DFT results

Within r²SCAN, TlCaF₃ in Pm3̄m, no. 221 is found to have an average volume per atom of 17.5 A^3/atom.
Th2SiN4 in P21/m was studied in r²SCAN, where its average volume per atom equals 15.3 A^3/atom.
spinel HgAl₂Se₄ was studied in HSE06, where its average volume per atom equals 22.9 A^3/atom. Experimentally, HgAl2Se4 (I-4) has a volume of 24.99 Å³/atom (diffraction).
Within r²SCAN, Ba₆AuInN₂ in Cm, no. 8 is found to have an average volume per atom of 34.9 A^3/atom.